Computed values

Y$_2$IrAuC in No. 123, Ni$_{\mathrm{Au}}$, 12.5% Ni by r2SCAN → lattice constant a 5.000 Å, lattice constant c 3.830 Å, mean distance from the doped site to its 22 nearest neighbours 3.575 Å, change in volume per atom -0.478 %
trigonal Ca2 O6 Pd1 Pt1 in P312, #149 by LDA (remark: doubtful) → hole mass (harmonic mean over directions) 2.603 m_e
KNiRhCl$_6$ in No. 149 by WC → largest spin moment on one atom 1.423 μB
HfAu$_2$Zn in No. 225 by OFR2 (remark: doubtful: it includes the strain energy of another functional's geometry) → formation energy -0.5 eV per atom
LaAgAsF, film with its surfaces parallel to the (100) planes, about 8 Å thick (on the ordered crystal's own axes), with Br for the outermost F by WC → work function 4.2 eV
Au2AgZn in P4/mmm by r²SCAN+SOC → volume 16 Å³ per atom
W$_3$Mo$_2$S$_7$Se$_3$ in No. 8, two-dimensional (2D) nanosheet, 1 layer by rVV10 (remark: doubtful) → ionization energy 5.5 eV
MgNiF5 in C2/c, neutral Mg-on-Ni antisite, 28-atom cell by HSE06 (remark: not the ground state) → calculated gap between filled and empty levels 0.372 eV, net spin moment of the cell 2 μB, largest spin moment on one atom 0.729 μB
high-temperature Ru$_2$Ge$_3$, Ag$_{\mathrm{Ru}}$ (site 1 of 3), 1 in 16 by vdW-DF (remark: doubtful: it includes the strain energy of another functional's geometry) → substitution energy 2.9 eV
CuCoGaO$_4$ in No. 74, Ge$_{\mathrm{Co}}$, 1 in 4 by r²SCAN+rVV10 (remark: not the ground state) → density of states within about 0.4 eV of the Fermi level 0.232 states/eV per atom, spin polarisation near the Fermi level -93.55 %, net spin moment of the cell 15 μB, largest spin moment on one atom 2.762 μB
TiCo$_2$Cu in No. 123, Co$_{\mathrm{Ti}}^{×}$, 32-atom cell by PBEsol → density of states within about 0.4 eV of the Fermi level 0.810 states/eV per atom, spin polarisation near the Fermi level -62.00 %, net spin moment of the cell 10.53 μB, largest spin moment on one atom 1.986 μB
InGa$_7$N$_7$As in No. 6, V$_{\mathrm{N}}^{×}$ (site 3 of 7), 32-atom cell by HISS → density of states within about 0.4 eV of the Fermi level 0.096 states/eV per atom
NaNiO2 in P21/c by r2SCAN → largest spin moment on one atom 0.865 μB; vs lab value: NaNiO2 (monoclinic Jahn-Teller distorted layered structure, C2/m): ordered moment = 1 μB (powder, for Ni, neutron diffraction)
VWMoRu in No. 216, Vac$_{\mathrm{W}}^{×}$, 32-atom cell by r2SCAN → mean outward shift of the defect site's first shell of neighbours -0.013 Å, largest shift of a host atom 0.066 Å
Sc3NO3 in P21/m by PBEsol → transverse speed of sound in a polycrystal 4.992 km/s, elastic Debye temperature 736.8 K
Fr$_2$NaInBr$_6$ in No. 225, In$_{\mathrm{i}}^{×}$, 30-atom cell, from the pure elements by r2SCAN → formation energy 2.3 eV
Pd$_2$AgSn in No. 123, Pd$_{\mathrm{Sn}}^{×}$, 32-atom cell by PBEsol → mean outward shift of the defect site's first shell of neighbours -0.007 Å, largest shift of a host atom 0.087 Å
La2Cu3ZnAl4 in P-4m2, neutral Zn-on-Cu antisite (4-fold site), 30-atom cell, from the pure elements by r2SCAN → formation energy -0.3 eV
IrRhZnAl in No. 216, Pt$_{\mathrm{Rh}}$, 1 in 8 by HSE06 (remark: doubtful) → substitution energy -0.2 eV
L10 NiFe, Sb$_{\mathrm{Fe}}$, 1 in 16 by r2SCAN → lattice constant a 2.536 Å, lattice constant c 3.554 Å, mean distance from the doped site to its 12 nearest neighbours 2.597 Å, change in volume per atom 2.413 %
Ti2Ir in I4/mmm by PET-OMat-S (machine-learned potential) → volume 15 Å³ per atom
La$_6$Co$_2$Pd(11$\bar{2}$0) in No. 162, 13.9 Å film by PBEsol → work function 2.7 eV
K3InCl6 in R-3, neutral Cl vacancy, 30-atom cell by PBEsol → calculated widest gap near the Fermi level 2.366 eV, calculated gap between filled and empty levels 0.245 eV
In3Te in R-3m, (11-20) surface, 8.2 Å film by TM (remark: doubtful: it includes the strain energy of another functional's geometry) → surface energy 0.4 J/m²
Pb$_2$CdTe$_3$ in No. 164 by TASK → calculated widest gap near the Fermi level 0.800 eV, calculated gap between filled and empty levels 0.800 eV
PdNi$_5$ in No. 164 by WC (remark: doubtful: it includes the strain energy of another functional's geometry) → formation energy 0.1 eV per atom
Y$_4$N$_2$S$_2$Se(010) in No. 12, 7.6 Å film by r2SCAN → calculated band gap 2.0 eV
Cs2PtHgBr6 in I4/mmm by PBEsol (remark: without LO-TO splitting) → highest zone-center phonon 226 cm⁻¹
CdI2-type CaI2 in P-3m1, sheet, 2 layers by rVV10 → electron effective mass 0.58 electron masses
V$_5$Al(100) in No. 65, 8.6 Å film by rev-vdW-DF2 → work function 5.0 eV
CaMgRu$_2$O$_6$ in No. 149 by HSE06 (remark: not the ground state; doubtful) → formation energy -1.7 eV per atom
MgCu$_2$O$_3$ in No. 59, N$_{\mathrm{O}}$ (4-fold site), 1 in 24 by HSE06 → substitution energy 3.7 eV